Computed values

formula; space group; case; experiment; theory; V/N [Å^3/atom]
ordered Hg0.25Zn0.75S0.875Se0.125; P3m1, #156; (11-20)-plane biaxial strain: -1%; -; Stillinger-Weber (force field); 21
Ta4CoNi3Si4; Pm; -; -; MACE-MPA-0 (machine-learned potential); 13
CrNiTe2; P-3m1; +1.5% uniaxial strain along [11-20]; -; SevenNet-0 (machine-learned potential); 20
zirconium(IV) silicate; I41/amd, #141; -; volume 10.90 Å³/atom (diffraction); PBE; 11